DFT results

HSE06 predicts that L10 NiPt (P4/mmm) (+1.2% biaxial strain in the (100) plane) has an average DOS within approximately ±0.2 eV of the Fermi level of 0.366 states/eV per atom, a degree of spin polarisation around EF of -39.33 %, a maximum local spin moment of 1.308 μ_B, an elastic strain energy of 4.803 meV atom⁻¹ and an average in-plane stress (tensile positive) of 4.721 GPa. Experimentally, unstrained Ni0.5Pt0.5 (alloy, Fm-3m) has an ordered moment of 0.28 μB (for Ni, magnetic diffuse neutron scattering).

LDA gives YIr₂Zn₃ (No. 191) an average DOS within approximately ±0.2 eV of the Fermi level of 0.922 states/eV per atom.